Computed values

* white tin (Sn): GFN1-xTB (tight binding) average volume per atom 22 Å³ per atom [experiment: volume = 27.06 Å³/atom (298 K, diffraction)]
* W2MoN3 (Amm2, #38): GGA-PBEsol average volume per atom 10 Å³ per atom
* K2TaF4Cl2 (P4/mmm, #123): GGA-PBE average volume per atom 25 Å³ per atom
* GeSi5 (C2/m): PET-OMat-S (machine-learned potential) average volume per atom 21 Å³ per atom
* Al2AsSb (R3m, #160), under biaxial strain of +0.8% in the (0001) plane: PET-OMat-S+D3(BJ) (machine-learned potential) average volume per atom 26 Å³ per atom
* LiCaCrF6 (P-31c), no spin: GGA-PBEsol average volume per atom 12 Å³ per atom
* Si (Pm-3m, #221): PET-MAD-S 1.6 (machine-learned potential) average volume per atom 16 Å³ per atom [experiment: Si (Fd-3m): volume = 20.02 Å³/atom (diffraction)]
* Ni2Cu3 (C2/m, #12), under biaxial strain of -1.5% in the (001) plane: EAM (force field) average volume per atom 11 Å³ per atom
* CdMn3Se4 (P3m1, #156), under biaxial strain of +2.4% in the (0001) plane: GGA-PBE average volume per atom 27 Å³ per atom
* FeB-type ZrSi: PET-OMat-S (machine-learned potential) average volume per atom 18 Å³ per atom [experiment: volume = 17.41 Å³/atom (diffraction)]
* ZrPtSSe3 (P3m1): rev-vdW-DF2 average volume per atom 23 Å³ per atom
* MgZnO2 (P4/mmm, #123), under biaxial strain of +1.5% in the (001) plane: LDA+U average volume per atom 9 Å³ per atom
* CaC2-type LaC2: r²SCAN average volume per atom 17 Å³ per atom [experiment: volume = 16.95 Å³/atom (diffraction)]
* Sr4SSe3 (R-3m, #166), uniaxial strain ∥ [11-20]: +1%: GGA-PBE average volume per atom 31 Å³ per atom
* BaH2GeO4 (I-42d, #122), at 6 GPa: r²SCAN average volume per atom 12 Å³ per atom
* Er2Co3CrGe4 (P-4m2, #115): GGA-PBE average volume per atom 16 Å³ per atom
* CsCdBr3 (P63/mmc): CHGNet 0.3.0 (machine-learned potential) average volume per atom 37 Å³ per atom [experiment: CsCdBr3 (P63mc): volume = 34.87 Å³/atom (293 K, diffraction)]
* HfTaNbN3 (Imm2, #44): GGA-PBEsol average volume per atom 11 Å³ per atom
* InAlSb2 (R3m, #160), at 8 GPa: r2SCAN+D4 average volume per atom 28 Å³ per atom
* Ga3ScO6 (Cm): GGA-PBE average volume per atom 12 Å³ per atom
* MoFe2B4 (Immm), -1.5% uniaxial strain along [010]: PET-OMat-S (machine-learned potential) average volume per atom 8 Å³ per atom [experiment: unstrained MoFe2B4 (Immm): volume = 8.47 Å³/atom (diffraction)]
* SiO2 (P6222), +2.4% biaxial strain in the (10-10) plane: optB88-vdW average volume per atom 14 Å³ per atom [experiment: unstrained SiO2 (P6222): volume = 13.23 Å³/atom (diffraction)]
* MgCdZn2S4 (Amm2, #38), under biaxial strain of +1.2% in the (010) plane: GGA-PBEsol average volume per atom 22 Å³ per atom
* MgHfO3 (Cm, #8): GGA-PBE average volume per atom 11 Å³ per atom